Computed values

| compound | symmetry | system | method | remark | result | expt. |
|---|---|---|---|---|---|---|
| AlBN2 | P-4m2 | at 5 GPa | PET-OMat-S (machine-learned potential) | - | volume 8.0 Å³/atom | - |
| VNi2 | Cmcm | - | DFT-PBEsol | - | density of states within about 0.4 eV of the Fermi level 0.935 states/eV per atom; spin polarisation near the Fermi level 0.96 %; shear modulus (Hill average) 90.38 GPa; Young's modulus (Hill average) 240.0 GPa; highest zone-centre vibration of the computed cell 286.8 cm⁻¹; largest spin moment on one atom 0.350 μB | - |
| AlBNP | Pmm2, orthorhombic | -3% isotropic strain within the (010) plane | DFT (LDA) | - | volume 10.6 Å³/atom | - |
| calcium cyanamide (CaCN$_{2}$) | R-3m, rhombohedral | - | DFT-PBEsol | - | volume 14.3 Å³/atom | volume = 14.54 Å³/atom (diffraction) |
| RbCdBiF6 | P312 | on the lattice of RbHgBiF6 | DFT (r2SCAN) | without LO-TO splitting | highest zone-center phonon frequency 417 cm-1 | - |
| NaLuPoTe | R3m, rhombohedral | (1,1) superlattice | DFT (r2SCAN) | - | formation energy -1.36 eV/atom | - |
| BaAl | Cmcm, orthorhombic | - | DFT-PBEsol | - | density 3.826 g/cm³; mean distance to the nearest neighbour 3.056 Å; lattice constant a 5.299 Å; lattice constant b 11.61 Å; lattice constant c 4.635 Å; mean distance from the Ba site to its 7 nearest neighbours 3.608 Å | BaAl (phase not stated): density = 3.924 g/cm³ (X-ray density) |
| LiSr$_{2}$CuO$_{4}$ | P4/mmm, tetragonal | - | hybrid DFT (HSE06) | - | volume 13.1 Å³/atom | - |